| crystal | space group | system | experimental value | theory | remark | result |
|---|---|---|---|---|---|---|
| ZnGeN2 | P-6m2 | - | - | r2SCAN meta-GGA | - | N(E) within ~0.2 eV of E_F 0.375 states/eV per atom |
| CoCu2Sn | P4mm | - | - | PW91 | - | N(E) within ~0.2 eV of E_F 0.585 states/eV per atom; mean Fermi speed 4.061 10⁵ m/s; spin polarization near the Fermi level -12.29 %; maximum site-projected spin moment 0.748 Bohr magnetons |
| YTiO3 | R-3c | - | YTiO3 (Pnma): ordered moment = 0.77 μB (powder, for Ti, low temperature, neutron diffraction) | DFT (PBEsol) | - | N(E) within ~0.2 eV of E_F 0.413 states/eV per atom; spin polarization near the Fermi level 67.44 %; maximum site-projected spin moment 0.733 Bohr magnetons |
| MnPdNi6 | P4/mmm | - | - | revPBE | - | N(E) within ~0.2 eV of E_F 1.281 states/eV per atom; spin polarization near the Fermi level -56.54 %; maximum site-projected spin moment 3.249 Bohr magnetons |
| AuSn2Sb2 | C222 | -2.25% uniaxial strain along [100] | - | PBEsol+D3(BJ) | - | N(E) within ~0.2 eV of E_F 0.474 states/eV per atom |
| MgSnSb2 | Ima2 | - | - | r2SCAN meta-GGA | - | N(E) within ~0.2 eV of E_F 0.440 states/eV per atom |
| Mo3Ni2Al4 | C222 | - | - | rev-vdW-DF2 | - | N(E) within ~0.2 eV of E_F 0.808 states/eV per atom |
| LaBiFe2O6 | R32 | - | - | DFT (PBE) | - | N(E) within ~0.2 eV of E_F 0.508 states/eV per atom; spin polarization near the Fermi level -57.38 %; maximum site-projected spin moment 2.823 Bohr magnetons |
| InLiO | P4/mmm | external pressure of 2.5 GPa | - | DFT-LDA | - | N(E) within ~0.2 eV of E_F 0.140 states/eV per atom |
| Zr2Ti2CN3 | R3m | - | - | r2SCAN meta-GGA | - | N(E) within ~0.2 eV of E_F 0.344 states/eV per atom |
| Ta3W2Pt5 | P4/mmm | - | - | DFT (PBE) | doubtful | N(E) within ~0.2 eV of E_F 0.708 states/eV per atom |
| CaF2-type NiSi2 | - | -4.5% uniaxial strain parallel to [001] | - | DFT (PBE) | - | N(E) within ~0.2 eV of E_F 0.293 states/eV per atom; mean Fermi speed 6.744 10⁵ m/s; energy relative to the unstrained structure 6.390 meV per atom; uniaxial stress σ (positive in tension) -3.918 GPa |
| B2 RuSi | - | -1% uniaxial strain parallel to [110] | - | DFT (PBEsol) | doubtful | N(E) within ~0.2 eV of E_F 0.133 states/eV per atom |
| Ti2CN | R-3m | on the lattice of Hf2CN | - | vdW-DF2 | - | N(E) within ~0.2 eV of E_F 0.512 states/eV per atom; mean Fermi speed 4.100 10⁵ m/s |
| CoSn2 | I4/mcm | +3% biaxial strain in the (001) plane, other dimensions held | - | DFT-LDA | - | N(E) within ~0.2 eV of E_F 0.544 states/eV per atom |
| ZrTa2WC4 | Cmmm | - | - | DFT (PBE) | - | N(E) within ~0.2 eV of E_F 0.307 states/eV per atom |
| SrCaVO4 | I4mm | - | - | revTPSS | - | N(E) within ~0.2 eV of E_F 0.300 states/eV per atom; spin polarization near the Fermi level 83.92 %; maximum site-projected spin moment 0.773 Bohr magnetons |
| RuCu | P-6m2 | - | - | DFT (PBE) | - | N(E) within ~0.2 eV of E_F 1.231 states/eV per atom; mean Fermi speed 3.699 10⁵ m/s |
| ScPb2PS6 | Fm-3m | - | - | optB86b-vdW | - | N(E) within ~0.2 eV of E_F 0.453 states/eV per atom |
| Pd3Au3Sn2 | Pmm2 | -1.6% biaxial strain in the (001) plane | - | r2SCAN meta-GGA | - | N(E) within ~0.2 eV of E_F 0.387 states/eV per atom; energy relative to the unstrained structure 2.893 meV per atom; average in-plane stress (σ_xx + σ_yy)/2 (tensile > 0) -1.352 GPa |
| Pt2Ni2GeSi3 | Pm | - | - | DFT (PBE) | - | N(E) within ~0.2 eV of E_F 0.262 states/eV per atom |
| L10 CoPt | P4/mmm | at 1.5 GPa | CoPt (P4/mmm): ordered moment = 1.7 μB (for Co, on a powder) | DFT (PBE) | - | N(E) within ~0.2 eV of E_F 1.061 states/eV per atom; mean Fermi speed 3.959 10⁵ m/s; spin polarization near the Fermi level -62.02 %; maximum site-projected spin moment 1.838 Bohr magnetons |
| MnPtCo2Ni4 | Pmm2 | - | - | DFT (PBEsol) | - | N(E) within ~0.2 eV of E_F 1.479 states/eV per atom; spin polarization near the Fermi level -22.97 %; maximum site-projected spin moment 2.779 Bohr magnetons |
| Cd2SSe | P4/mmm | biaxially strained by +1% in the (001) plane | - | WC | doubtful | N(E) within ~0.2 eV of E_F 0.119 states/eV per atom |
| Mo | Im-3m | - | shear modulus = 125.6 GPa (bcc, polycrystal, 298 K), Young's modulus = 325 GPa (bcc, 298 K), C11 = 460 GPa (single crystal, 293 K, ultrasonic), C12 = 176 GPa (single crystal, 293 K, ultrasonic) | PBEsol+SOC | - | N(E) within ~0.2 eV of E_F 0.615 states/eV per atom; mean Fermi speed 8.002 10⁵ m/s; VRH shear modulus G 128.8 GPa; polycrystalline Young's modulus (Hill) 334.9 GPa; C11 496.4 GPa; C12 170.8 GPa |
| Ag2Cd | I4/mmm | biaxially strained by +1.5% in the (001) plane | - | vdW-DF-cx | - | N(E) within ~0.2 eV of E_F 0.284 states/eV per atom; average in-plane stress (σ_xx + σ_yy)/2 (tensile > 0) 1.428 GPa |
| Ti5C2N3 | R-3m | biaxially strained by -1% in the (0001) plane | - | MS2 | - | N(E) within ~0.2 eV of E_F 0.307 states/eV per atom; energy relative to the unstrained structure 4.151 meV per atom; average in-plane stress (σ_xx + σ_yy)/2 (tensile > 0) -6.300 GPa |
| rutile RuO2 | - | biaxially strained by -1.2% in the (001) plane | - | r2SCAN+rVV10 | - | N(E) within ~0.2 eV of E_F 0.461 states/eV per atom |
| RuCoAl2 | P4/mmm | - | - | RPBE | - | N(E) within ~0.2 eV of E_F 0.547 states/eV per atom; mean Fermi speed 4.036 10⁵ m/s |
| Sn2ZrSe3Te3 | P3m1 | - | - | r2SCAN+rVV10 | - | N(E) within ~0.2 eV of E_F 0.249 states/eV per atom |
| TiHfCN | P4/mmm | - | - | DFT (PBE) | - | N(E) within ~0.2 eV of E_F 0.293 states/eV per atom; mean Fermi speed 6.701 10⁵ m/s |
| CoCuGaSb | Pmc21 | +2% biaxial strain in the (001) plane, other dimensions held | - | DFT (PBEsol) | - | N(E) within ~0.2 eV of E_F 0.367 states/eV per atom; energy relative to the unstrained structure 8.309 meV per atom; average in-plane stress (σ_xx + σ_yy)/2 (tensile > 0) 4.157 GPa |